Calculated properties

With r²SCAN, we obtain for VAlO3 [R-3] a density of states within about 0.2 eV of the Fermi energy of 0.221 states/eV per atom, a spin polarisation in the vicinity of the Fermi level of 100 % and a largest local magnetic moment (spin contribution) of 1.630 μ_B.

With PET-OMAD-S (machine-learned potential), we obtain for Ga2AsPS6Se2 [P1, #1] a Hill-averaged shear modulus G_H of 14.08 GPa, an E_Hill of 34.60 GPa, a highest Γ-point phonon frequency of the simulation cell of 536.8 1/cm, a polycrystalline Poisson's ratio ν (Hill average) of 0.228, a v_L (polycrystal) of 3.371 km s⁻¹ and a polycrystalline transverse sound velocity of 2.001 km s⁻¹.

With optB86b-vdW, we obtain for Ba2NbO4 [I4/mmm, #139] a V/N of 16 Å3/atom.

Experimentally, unstrained SnNb2O6 (C2/c) has an optical gap of 2.33 eV (roughly, with about 2.45 eV in most powders from a flux, at an unstated temperature, by diffuse reflectance). Calculations on SnNb2O6 [C2/c, #15] (-3.6% [100] uniaxial strain, lateral dimensions fixed) with r²SCAN yield a calculated E_g of 1.8 eV.

With SCAN+rVV10, we obtain for CaAg2Se2 [P-3m1, #164] a V/N of 23 Å3/atom.

With r²SCAN, we obtain for TiNbPt6 [P4/mmm, #123] a formation energy of -0.7 eV atom⁻¹.

Calculations on Ir3In [Pm-3m, #221] (cell parameters taken from Pt3In) with GGA-PBEsol yield a lowest optical-branch frequency at the BZ center (negative for an imaginary mode) of 78.24 1/cm.

Experiment gives ZnO (adamantine, P63mc) a band gap of 3.3 eV (300 K). With GW (G₀W₀@HSE06), we obtain for B1 ZnO a calculated E_g of 3.2 eV.

Calculations on CuCd2GaS4 [I-4, #82] with HISS yield a calculated E_g of 2.5 eV.

In the lab, HfO2 (P21/c) at ambient pressure shows a highest zone-centre phonon of 773 cm⁻¹ (Raman scattering). With GGA-PBEsol, we obtain for HfO2 [P4_2/nmc, #137] (at p = 2.5 GPa) (remark: without LO-TO splitting) a top zone-centre optical mode of 680 1/cm.

Calculations on Cu2Ga2SO3 [Cm, #8] with SevenNet-0 (machine-learned potential) (remark: without LO-TO splitting) yield a top zone-centre optical mode of 570 1/cm.

With PBEsol+SOC, we obtain for Pt2CuSi [P4/mmm] (on the lattice of Rh2CuSi) a density of states within about 0.2 eV of the Fermi energy of 0.404 states/eV per atom and an average Fermi velocity of 5.551 10⁵ m/s.